Simulation summary

Al$_5$Ga$_2$P$_2$As$_5$ (space group R3m, #160)
functional: PBE
mean electron effective mass: 0.09 electron masses

scandium fluoride (space group P-3m1, #164), at 12 GPa
functional: PBEsol
lowest optical phonon at the zone centre (negative if imaginary): 185.9 cm⁻¹

Cs3NbO8 (space group I-42m)
functional: PBE
mean electron effective mass: 1.93 electron masses

ordered Hf$_2$Al$_{0.5}$Ga$_{0.5}$ (space group I422, #97)
functional: PBE
lattice constant a: 6.778 Å
lattice constant c: 5.283 Å
density: 11.09 g/cm³
mean distance to the nearest neighbour: 2.808 Å

MgZn4O5 (space group R3m)
functional: PBE
volume: 12 Å³ per atom

ordered ZnSe$_{0.5}$Te$_{0.5}$ (space group P3m1, #156), +0.75% biaxial strain in the (11-20) plane
functional: Stillinger-Weber (force field)
volume: 26 Å³ per atom

Heusler ZnNi$_2$Ge, at 3 GPa
functional: PBEsol
density of states within about 0.2 eV of the Fermi level: 0.457 states/eV per atom
mean Fermi velocity: 6.590 10⁵ m/s

Bi2S3, sheet, -1% biaxial strain in its plane
functional: r2SCAN
ionization potential: 6.1 eV

SnLiTeSe (space group R3m, #160)
functional: PBE
lowest optical phonon at the zone centre (negative if imaginary): 75.05 cm⁻¹

iron palladium (space group C2/m, #12)
functional: PBE
density: 9.697 g/cm³
mean distance to the nearest neighbour: 2.554 Å
lattice constant a: 9.143 Å
lattice constant b: 2.757 Å
lattice constant c: 4.609 Å
β of the conventional cell: 106.9 °

CSi3 (space group Pm)
functional: PBEsol
lattice constant a: 6.111 Å
lattice constant b: 3.316 Å
lattice constant c: 8.684 Å
density: 2.725 g/cm³
mean distance to the nearest neighbour: 1.952 Å
β of the conventional cell: 90.73 °

GaAlWO6 (space group P-421m), -1% biaxial strain in the (001) plane
functional: PBE
volume: 10 Å³ per atom

4H-zinc sulfide
functional: r2SCAN+D4
volume: 19 Å³ per atom
experimental value: volume 19.81 Å³/atom (4-layer polytype, diffraction)

SbP2 (space group P21/m)
functional: PBE+D3(BJ)
lattice constant a: 4.127 Å
lattice constant b: 3.761 Å
lattice constant c: 7.806 Å
density: 5.169 g/cm³
mean distance to the nearest neighbour: 2.407 Å
β of the conventional cell: 103.1 °

Ta$_2$HfSi$_6$ (space group C222, #21), +1.6% biaxial strain in the (010) plane
functional: PBE
density of states within about 0.2 eV of the Fermi level: 0.225 states/eV per atom
energy relative to the unstrained cell: 10.07 meV/atom
mean in-plane stress, positive in tension: 6.509 GPa

ordered In$_{0.5}$Ga$_{0.5}$Sb (space group P3m1, #156)
functional: LDA
remark: without LO-TO splitting
highest zone-center phonon frequency: 212 cm⁻¹